Computed values

Formula; Space group; System; Method; Remark; Result; observed
NbMo; Cmmm; +1.5% biaxial strain in the (100) plane; r²SCAN; -; "longest distance from Mo to its first shell of neighbours 2.825 Å; strain normal to the (100) plane -1.113 %"; -
ordered Ga0.75Al0.25N; P-43m; +0.5% uniaxial strain along [111]; GFN1-xTB (tight binding); -; "energy relative to the unstrained cell 0.166 meV/atom; uniaxial stress, positive in tension 0.827 GPa"; -
ordered Si0.5Ge0.5; Ama2; +2% uniaxial strain along [010], other dimensions held; MACE-MPA-0 (machine-learned potential); -; "energy relative to the unstrained cell 3.231 meV/atom; uniaxial stress, positive in tension 2.364 GPa"; -
Sr2NiTl2O6; I4/mmm; -; PBE+U; -; largest spin moment on one atom 1.620 μB; -
SrAl2HfO6; P4/mmm; at 2 GPa; GGA-PBEsol; -; "lattice constant a 3.661 Å; lattice constant c 7.337 Å; density 7.024 g/cm³; mean distance to the nearest neighbour 1.968 Å; mean distance from the Hf site to its 12 nearest neighbours 2.480 Å"; -
SiHfCN; Cm; -; GGA-PBE; doubtful; density of states within about 0.2 eV of the Fermi level 0.120 states/eV per atom; -
diamond (C); -; -; HSE06; -; computed band gap 5.3 eV; band gap 5.47 eV (diamond II)
Co3Ni2Si10; I4/mmm; -; PET-OMat-S (machine-learned potential); -; energy of formation -0.4 eV/atom; -
LaTiAl2O6; P4/mmm; -; GGA-PBE; -; computed band gap 0.0 eV; -
CaO; -; -; GGA-PBEsol; -; volume 14 Å³/atom; volume 13.91 Å³/atom (diffraction)
tetragonal ZrO2; -; +3.6% uniaxial strain along [110]; r²SCAN; -; mean electron mass 0.78 m_e; -
Cr2Te3; R-3; -; MACE-MPA-0 (machine-learned potential); -; bulk modulus 41 GPa; -